Computed values

Crystal, Symmetry, System, experiment, Method, Remark, Result
orthorhombic TaNbC2, #25, -, -, optB88-vdW, -, volume 12 Å³ per atom
ScIn3N4, Cm, +1.6% biaxial strain in the (001) plane, -, DFT-PBEsol, -, "energy relative to the unstrained cell 4.580 meV/atom; mean in-plane stress, positive in tension 3.107 GPa"
orthorhombic KLaTi2O6, #38, at p = 4 GPa, -, DFT-PBEsol, -, calculated smallest direct gap 2.078 eV
tetragonal Tl2ClI, #123, -, -, MACE-MPA-0 (machine-learned potential), -, formation energy -0.9 eV per atom
monoclinic PtAgCu2, #12, -, -, LDA (VWN), -, calculated band gap 0.0 eV
monoclinic Ge3SiO8, #12, -, -, MS2, doubtful: it includes the strain energy of another functional's geometry, energy relative to the P2/m order -3.642 meV/atom
rhombohedral Cs2MnNiF6, #160, -, -, PBE+U, -, formation energy -2.8 eV per atom
cubic FeSi, #198, lattice parameters set to OsSi values, "unstrained FeSi (P213): Debye temperature 680 K (single crystal, from elastic constants, from measured low-temperature elastic constants)", PET-OMat-S (machine-learned potential), -, longitudinal speed of sound in a polycrystal 4.487 km/s; transverse speed of sound in a polycrystal 3.402 km/s; elastic Debye temperature 452.9 K